First-principles data

DFT (PBEsol) run on wurtzite BP (P63mc) finished: calculated widest DOS gap near the Fermi level EF = 0.820 eV, calculated energy separation between the highest filled and lowest empty states = 0.820 eV; vs experimental value: BP (F-43m): band gap 2.0 eV (298 K)
hybrid DFT (HSE06) run on ordered In0.5Ga0.25Al0.25As (P-4m2), P_As (next to 2 Ga and 2 In), 1 out of 16 finished: calculated widest DOS gap near the Fermi level EF = 1.096 eV, calculated energy separation between the highest filled and lowest empty states = 1.096 eV
M06-SX run on GaAl4P2As3 (I-4m2) finished: calculated widest DOS gap near the Fermi level EF = 2.346 eV, calculated energy separation between the highest filled and lowest empty states = 2.346 eV
DSH run on copper aluminum telluride (I-42d), Ni_Al, Ni doping level: 10% (remark: doubtful: the moment doesn't fit the electron count, so bands are partly filled on this k-mesh) finished: calculated widest DOS gap near the Fermi level EF = 2.099 eV, calculated energy separation between the highest filled and lowest empty states = 0.000 eV, net magnetic moment of the simulation cell (spin only) = 1.25 Bohr magnetons, highest spin moment of any atom = 1.780 Bohr magnetons; vs experimental value: undoped CuAlTe2 (I-42d): band gap 2.06 eV